Experiment gives Fe2Ni (alloy, Fm-3m) a bulk modulus of 101.6 GPa (298 K, adiabatic). Fe2Ni (P-3m1) was studied in DFT-r2SCAN, where its bulk modulus B equals 185 GPa.
Within r2SCAN+rVV10, the Re2C (0001) surface (P6_3/mmc, #194) is found to have a specific surface energy of 3.6 J/m^2.
Experimentally, Sb2Te3 (R-3m) has a bulk modulus of 44.8 GPa (single crystal). Within r2SCAN+rVV10, rhombohedral Sb2Te3 is found to have a bulk modulus B of 31 GPa.
Experimentally, Ag2O (Pn-3m) has a volume of 17.50 Å³/atom (diffraction). Within r2SCAN+U, cubic Ag2O (Pn-3m) is found to have an atomic volume of 18 Å^3/atom.